According to r²SCAN+rVV10, trigonal sodium platinum selenide NaPt₂Se₃ [P3̄m1] has a bulk modulus of 40 GPa.
According to PBEsol, monoclinic titanium niobium carbide Ti₂NbC₂ [C2/c] has a bulk modulus of 198 GPa.
According to r2SCAN, trigonal potassium lithium magnesium telluride KLiMgTe₂ [P3m1] has a bulk modulus of 24 GPa.
According to r²SCAN+rVV10, tetragonal AgCuZnSiTe₄ [I4̄] has a bulk modulus of 55 GPa.
According to r2SCAN, MgSi [P21/m] has a bulk modulus of 65 GPa.
According to r2SCAN, tetragonal dysprosium ruthenium phosphide DyRu₂P₂ [I4/mmm] has a bulk modulus of 178 GPa.
At the r2SCAN level, orthorhombic silver tin antimonide AgSn₂Sb₃ [Immm] shows a bulk modulus of 62 GPa.
According to r2SCAN, monoclinic vanadium tungsten phosphide V₁₅WP₆₄ [C2] has a bulk modulus of 88 GPa.
At the r²SCAN+U+rVV10 level, rhombohedral thulium bismuth telluride TmBiTe₃ [R3̄m] shows a bulk modulus of 28 GPa.
According to r²SCAN+rVV10, monoclinic MoTe₂ (molybdenum ditelluride) [P2₁/m] has a bulk modulus of 39 GPa. In experiments on it, the bulk modulus is 24 GPa (1T' monoclinic, high-pressure XRD equation of state).
At the r2SCAN level, orthorhombic Zr₅Ge₂Bi₂ [Cmce] shows a bulk modulus of 105 GPa.
At the r2SCAN level, orthorhombic AgPS [Pbcn] shows a bulk modulus of 55 GPa.
At the r2SCAN level, monoclinic Ba₃Zn₆Si₄TeO₂₀ [C2/m] shows a bulk modulus of 110 GPa.
According to r2SCAN, tetragonal Zr-Cu compound Zr₂Cu [I4/mcm] has a bulk modulus of 113 GPa.
According to r2SCAN, orthorhombic lanthanum tin oxide La₂SnO₅ [Pnma] has a bulk modulus of 124 GPa.
According to r2SCAN, monoclinic titanium niobium carbide Ti₂Nb₂C₃ [C2/m] has a bulk modulus of 220 GPa.